Computed values

According to PBE, In1 N8 Sc6 Y1 (Cmmm) (+4.5% biaxial strain in the (001) plane) has a hole mass (harmonic mean over directions) of 0.364 m_e, an energy relative to the unstrained cell of 58.57 meV/atom and a mean in-plane stress, positive in tension of 16.20 GPa.
At the PBE level, PtNiSi2 (Pmc21) (+1.5% biaxial strain in the (100) plane) shows a longest distance from Si to its first shell of neighbours of 2.773 Å and a strain normal to the (100) plane of -1.658 %.
At the MACE-MPA-0 (machine-learned potential) level, InB6P2Sb5 (R3m) shows a volume of 18.7 Å³ per atom.
According to PET-OMat-S (machine-learned potential), Mg2 S1 Se1 (P3m1) has a formation energy of -1.33 eV per atom.
At the PBEsol+D3(BJ) level, bismuth telluride chloride (P63mc) (+4.5% biaxial strain in the (0001) plane, other dimensions held) shows a calculated band gap of 0.96 eV. Measurements on BiTeCl (P63mc) find a band gap of 0.77 eV (an absorption edge that doping may raise slightly, at 5 K, by infrared transmission, on thin flakes).
At the PBE+D3(BJ) level, Mo1 S4 Zr1 (P-6m2) (on the lattice of TiMoS4) (remark: doubtful) shows a density of states within about 0.2 eV of the Fermi level of 0.164 states/eV per atom.
According to MACE-MPA-0 (machine-learned potential), As1 In1 Pt5 (P4/mmm) has a volume of 16.7 Å³ per atom.
According to PBEsol, Ge5 Si1 Ta10 (Fmm2) has a volume of 16.2 Å³ per atom.
At the CHGNet 0.3.0 (machine-learned potential) level, copper(I) hydride (P63mc) (+2% biaxial strain in the (10-10) plane, other dimensions held) shows an energy relative to the unstrained cell of 4.919 meV/atom and a mean in-plane stress, positive in tension of 5.033 GPa.
According to PBEsol, potassium magnesium hydride (Pm-3m) has a calculated smallest direct gap of 4.584 eV.
According to PBE, Co21Cd2B6 (Fm-3m) has a largest spin moment on one atom of 1.750 μB.
At the SevenNet-0 (machine-learned potential) level, Cd3 Se4 Zn1 (Cm) (+2% biaxial strain in the (010) plane, other dimensions held) shows an energy relative to the unstrained cell of 7.133 meV/atom and a mean in-plane stress, positive in tension of 1.945 GPa.